According to DFT (r2SCAN), Ba3Co(CN)3 (P63/m) has an E_f of -0.73 eV atom⁻¹.
According to DFT (r2SCAN), Li₄BaSrCaSi₂N₆ (C2) has an E_f of -1.04 eV atom⁻¹.
According to DFT (r2SCAN), BiAl(AsO₃)(BO₃) (P1) has an E_f of -2.10 eV atom⁻¹.
According to DFT (r2SCAN), ZrReN3 (Cmcm) has an E_f of -0.80 eV atom⁻¹.
At the r2SCAN+rVV10 level, MoTe7S4O27F (P1) shows an E_f of -1.33 eV atom⁻¹.
At the DFT (r2SCAN) level, Zr3Pb2B4 (P-6m2) shows an E_f of -0.72 eV atom⁻¹.
According to DFT (r2SCAN), TmV₁₇B₃₆ (Cmmm) has an E_f of -0.76 eV atom⁻¹.
According to DFT (r2SCAN), Pa₃Zr₂N₅ (R3̄m) has an E_f of -1.82 eV atom⁻¹.
At the hybrid DFT (HSE06) level, Cu3ZnInSnO6 (P21) shows an E_f of -1.00 eV atom⁻¹.
According to DFT (PBEsol), Rb₃PbLa₄Ta₅O₂₁ (Pm) has an E_f of -2.86 eV atom⁻¹.
At the DFT (r2SCAN) level, Ce₆Pd₁₆Al₇ (I4mm) shows an E_f of -0.78 eV atom⁻¹.
According to hybrid DFT (HSE06), La₃Sc₂Si₃O₉N₃ (R3̄c) has an E_f of -2.85 eV atom⁻¹.
At the DFT (r2SCAN) level, Ca₂MnIr₂ (Immm) shows an E_f of -0.45 eV atom⁻¹.
According to hybrid DFT (HSE06), LiSb₃O₈ (Immm) has an E_f of -1.46 eV atom⁻¹.
According to r2SCAN+rVV10, Tc3GeAs6 (R-3m) has an E_f of -0.31 eV atom⁻¹.
At the DFT (r2SCAN) level, BaThS₃ (Pnma) shows an E_f of -2.39 eV atom⁻¹.
According to DFT (r2SCAN), Sc16Ge11I (P-4) has an E_f of -0.88 eV atom⁻¹.
At the DFT (r2SCAN) level, Mg₅Rh₂Pd (Immm) shows an E_f of -0.48 eV atom⁻¹.
At the DFT (r2SCAN) level, Mn₂GeO₆ (P3̄1m) shows an E_f of -1.87 eV atom⁻¹.
According to DFT (r2SCAN), β-Ag₂MoO₄ has an E_f of -1.31 eV atom⁻¹. In experiments on it, the formation enthalpy is -840.9 kJ/mol.
According to DFT (r2SCAN), V₃Ni₉Cu₃Zn (P2₁/m) has an E_f of -0.16 eV atom⁻¹.
At the DFT (r2SCAN) level, KNiAlH₆ (Imma) shows an E_f of -0.17 eV atom⁻¹.
At the DFT (r2SCAN) level, Y₂MgB₄O₁₀ (P2₁/c) shows an E_f of -3.12 eV atom⁻¹.
According to r2SCAN+rVV10, TlCl₃ (C2/m) has an E_f of -0.94 eV atom⁻¹. In the lab, TlCl3 (C2/m) shows a formation enthalpy of -315.1 kJ/mol (monoclinic, 298 K).